* SnSi₄ (space group C2/m, #12): DFT-PBEsol maximum zone-centre phonon frequency ω_max of the modelled cell 486.7 cm⁻¹
* CdRh₂Zn (space group Fm3̄m, #225): DFT-r2SCAN atomic volume 14.9 A^3/atom
* ZnZr (space group P4/nmm, #129): DFT-PBEsol (remark: doubtful) c-axis unscreened plasma energy 3.559 eV
* InPS₃ (space group Immm, #71): vdW-DF3-opt2 heat of formation -0.37 eV per atom
* full-Heusler TaFe2Al (space group Fm-3m), +2.4% biaxial strain in the (110) plane, other dimensions held: DFT-PBEsol (remark: doubtful: the gap is so narrow that the bands may be crossed or inverted) calculated direct gap Eg,dir 0.152 eV
* PtGe₄S₂Se₃ (space group R3m, #160): DFT-r2SCAN N(E) within ~0.2 eV of EF 0.417 states/eV per atom
* LiRbTe (space group F4̄3m, #216): DFT-PBEsol average electron effective mass 0.28 m_e
* Ta3S (space group Pm-3n): OFR2 N(E) within ~0.4 eV of EF 0.477 states/eV per atom
* Li2Ca2BrCl5 (space group P1): MACE-MPA-0 (machine-learned potential) atomic volume 25.3 A^3/atom
* CeLiGe (space group P6₃/mmc, #194): HISS magnetic moment per atom 0.34 Bohr magnetons per atom
* AgCuSb (space group F-43m), -4.5% biaxial strain in the (001) plane, other dimensions held: DFT (LDA) N(E) within ~0.2 eV of EF 0.310 states/eV per atom, avg. Fermi velocity vF 10.47 10⁵ m/s
* Pb₂ZrTiO₆ (PZT 50/50) (space group Cm, #8), (010)-plane biaxial strain: -4.5%: HSE06+BSE 589 nm refractive index with excitonic contributions included 2.688 [expt.: PbZr0.5Ti0.5O3 (alloy, P4mm): refractive index 2.54 (film, ellipsometry at 633 nm)]
* AlBN₂ (space group P4̄m2, #115), (110)-plane biaxial strain: +1.5%: DFT-r2SCAN strain perpendicular to the (110) plane -1.358 %
* YScO4 (space group Cm): DFT-r2SCAN (remark: doubtful: two programs disagree under PBEsol) average electron effective mass 1.70 m_e
* TiPd₂Sb (space group P4/mmm, #123): DFT-PBEsol direction-averaged ρλ 15.89 10⁻¹⁶ Ω m², ρλ figure of merit for basal-plane transport 17.39 10⁻¹⁶ Ω m², product of resistivity and electron mean free path along the c direction 13.55 10⁻¹⁶ Ω m², ν (Hill average) 0.350, longitudinal sound velocity vl (polycrystalline) 4.913 km/s, transverse wave speed cT in a polycrystalline solid 2.358 km/s
* Ga₃AlSb₂As₂ (space group Pm, #6): PET-OMat-S (machine-learned potential) K0 52 GPa